First-principles data

DFT-PBEsol gives Co4 Nb5 W1 (P4/mmm) (at the lattice parameters of Nb5WMo4) a N(E) within ~0.2 eV of EF of 0.757 states/eV per atom, an electron spin polarization in an energy window around EF of 36.84 % and a maximum spin magnetic moment on a single atom of 1.550 Bohr magnetons.
SG4 gives Nb3 Si2 (P4/mbm) a N(E) within ~0.2 eV of EF of 0.695 states/eV per atom, a VRH shear modulus G of 122.5 GPa, a polycrystalline Young's modulus (Hill) of 307.2 GPa, a single-crystal elastic constant C11 of 371.2 GPa, a single-crystal elastic constant C12 of 138.8 GPa and a single-crystal elastic constant C13 of 137.2 GPa.
DFT (LDA) predicts that YFeGa (P4/nmm) has a N(E) within ~0.2 eV of EF of 0.763 states/eV per atom.
SCAN gives Mg7 Sn1 (Fm-3m) a N(E) within ~0.2 eV of EF of 0.367 states/eV per atom.
SCAN predicts that Ge1 Sc1 Y1 (I4/mmm) has a N(E) within ~0.2 eV of EF of 1.097 states/eV per atom.
hybrid DFT (HSE06) predicts that In2Si7 (P-31m) has a N(E) within ~0.2 eV of EF of 0.309 states/eV per atom.
LAK predicts that Ge1 Pt7 (Fm-3m) has a N(E) within ~0.2 eV of EF of 1.046 states/eV per atom.
MS-B86bl predicts that Au2 Ta5 V1 (P-4m2) has a N(E) within ~0.2 eV of EF of 0.993 states/eV per atom, an electron spin polarization in an energy window around EF of 18.64 % and a maximum spin magnetic moment on a single atom of 1.401 Bohr magnetons.
OFR2 gives 1T-TaS2 a N(E) within ~0.2 eV of EF of 0.532 states/eV per atom and a mean Fermi velocity ⟨vF⟩ of 5.017 10⁵ m/s.
r2SCAN+SOC predicts that Al5 Au1 Mo1 Ta1 (Pmm2) (+1% (100) biaxial strain) has a N(E) within ~0.2 eV of EF of 0.273 states/eV per atom.
TM predicts that CeAu2P2 (I4/mmm) has a N(E) within ~0.2 eV of EF of 0.887 states/eV per atom.
DFT (LDA) gives HfIrFeB2 (I-4m2) a N(E) within ~0.2 eV of EF of 0.574 states/eV per atom.
hybrid DFT (HSE06) predicts that Co2NiCuAl4 (Amm2) has a N(E) within ~0.2 eV of EF of 0.220 states/eV per atom.
optB86b-vdW gives In3 Pt2 (P-3m1) ([0001] axis strained uniaxially by -4.5%) a N(E) within ~0.2 eV of EF of 0.243 states/eV per atom.
DFT-PBEsol gives Ru1 Si1 (P21/c) (at the lattice parameters of FeSi) a N(E) within ~0.2 eV of EF of 0.417 states/eV per atom.
DFT (r2SCAN) predicts that Ag2 Co1 W1 (Cmcm) has a N(E) within ~0.2 eV of EF of 0.844 states/eV per atom.
vdW-DF-C09 gives Pt1 S4 W1 (P2/m) a N(E) within ~0.2 eV of EF of 0.455 states/eV per atom.
DFT (LDA) predicts that Ge1 Sb1 Sc1 Te4 (R3m) has a N(E) within ~0.2 eV of EF of 0.121 states/eV per atom.
WC gives BaSr4Ca4 (I4/mmm) a N(E) within ~0.2 eV of EF of 1.261 states/eV per atom.
vdW-DF3-opt1 gives Cu1 W1 (Pmma) (at the lattice parameters of WIr) a N(E) within ~0.2 eV of EF of 0.664 states/eV per atom and a mean Fermi velocity ⟨vF⟩ of 4.415 10⁵ m/s.
hybrid DFT (HSE06) gives Ge2 Np1 Rh2 (I4/mmm) (+1.5% biaxial strain parallel to (110), zero out-of-plane strain) a N(E) within ~0.2 eV of EF of 0.332 states/eV per atom, an electron spin polarization in an energy window around EF of 6.23 % and a maximum spin magnetic moment on a single atom of 3.831 Bohr magnetons.
DFT (r2SCAN) gives C11b Cr2Al ([001] axis strained uniaxially by +1%) a N(E) within ~0.2 eV of EF of 0.778 states/eV per atom, a mean Fermi velocity ⟨vF⟩ of 3.051 10⁵ m/s, an energy relative to the unstrained structure of 0.920 meV atom⁻¹ and a longitudinal stress in uniaxial tension (+) or compression (−) of 2.401 GPa.
LDA+SOC gives Cd1 S4 Sn3 (Pm-3m) (at the lattice parameters of Sn3ZnS4) a N(E) within ~0.2 eV of EF of 0.169 states/eV per atom.
MS2 gives Fe1 O6 Pb2 Ta1 (P4/mmm) (-3.6% (110) biaxial strain) (remark: not the ground state; doubtful: the run may have ended in a false, metastable or unconverged electronic or spin state) a N(E) within ~0.2 eV of EF of 0.229 states/eV per atom, an electron spin polarization in an energy window around EF of -99.96 %, a maximum spin magnetic moment on a single atom of 0.825 Bohr magnetons, an energy relative to the unstrained structure of 43.47 meV atom⁻¹ and a mean in-plane stress (negative in compression) of -14.20 GPa. Experiment gives unstrained Fe1 O6 Pb2 Ta1 (alloy, R3m) an ordered moment of 3.08 μB (for Fe, 10 K, neutron powder diffraction).